Simulation summary

Calculations on cubic NbY (Pm-3m, no. 221) with r²SCAN yield a formation energy of 0.65 eV/atom. Calculations on 2H-SnS2 (P-3m1) with LDA yield a calculated band gap of 0.85 eV. In experiments on it, the band gap is 2.28 eV (single crystal, 300 K, indirect, XPS and IPES). With LDA, we obtain for orthorhombic AgSb2Au (Cmmm, no. 65) a volume of 21.5 Å³/atom. Calculations on rhombohedral Nb2LiNaO6 (R3, no. 146) (+2.4% biaxial strain in the (0001) plane) with GGA-PBEsol yield a volume of 11.7 Å³/atom. Calculations on orthorhombic NbTaO4 (Cmmm, no. 65) (at 9 GPa) with GGA-PBEsol yield a longest distance from O to its first shell of neighbours of 2.049 Å and a change in volume of -3.163 %. Calculations on a 2D sheet of CdCaCl4 with HSE yield a calculated smallest direct gap of 5.728 eV. Calculations on rhombohedral cadmium diiodide (CdI2) (R-3m, no. 166) with PET-OMat-S+D3(BJ) (machine-learned potential) yield a volume of 35.7 Å³/atom. When CdI2 (P3m1) is measured, the volume is 35.47 Å³/atom (diffraction). Calculations on NbWS4 (P-6m2) with LDA (VWN) yield a calculated band gap of 0.00 eV.